{"compound": "defect chalcopyrite cadmium indium telluride", "method": "r2SCAN+rVV10", "remark": "doubtful: it includes the strain energy of another functional's geometry", "ΔEf [eV/atom]": -0.47}
{"compound": "CdMgSSe", "space_group": "P3m1, No. 156", "method": "DFT-PBEsol", "ΔEf [eV/atom]": -0.94}
{"compound": "AlHfCN", "space_group": "R3m, No. 160", "method": "MACE-MPA-0 (machine-learned potential)", "ΔEf [eV/atom]": -0.87}
{"compound": "hafnium silicon selenide", "space_group": "P4/nmm, No. 129", "method": "PET-OMAD-S (machine-learned potential)", "ΔEf [eV/atom]": -1.09}
{"compound": "TaWC", "space_group": "P3m1", "method": "vdW-DF-cx", "ΔEf [eV/atom]": -0.41}
{"compound": "TiRu3Al2", "space_group": "P-3m1", "method": "PW91", "ΔEf [eV/atom]": -0.73}
{"compound": "wurtzite indium(III) antimonide", "system": "starting from the wurtzite structure", "lab value": "InSb (F-43m): formation enthalpy -30.5 kJ/mol, or -0.158 eV/atom", "method": "DFT-PBE", "ΔEf [eV/atom]": -0.12}
{"compound": "TaNbWC3 (tantalum niobium tungsten carbide)", "space_group": "I4mm, No. 107", "method": "DFT-PBEsol", "ΔEf [eV/atom]": -0.38}
{"compound": "Mo2IrCu", "space_group": "Pmm2", "method": "RPBE", "remark": "doubtful: it includes the strain energy of another functional's geometry", "ΔEf [eV/atom]": -0.03}
{"compound": "InBP2", "space_group": "P-4m2, No. 115", "method": "DFT (LDA)", "ΔEf [eV/atom]": 0.03}
{"compound": "MgHgS2 (magnesium mercury sulfide)", "space_group": "P-4m2, No. 115", "method": "DFT (LDA)", "ΔEf [eV/atom]": -0.85}
{"compound": "HfTa3C4 (hafnium tantalum carbide)", "space_group": "P4/mmm, No. 123", "method": "DFT-PBEsol", "ΔEf [eV/atom]": -0.77}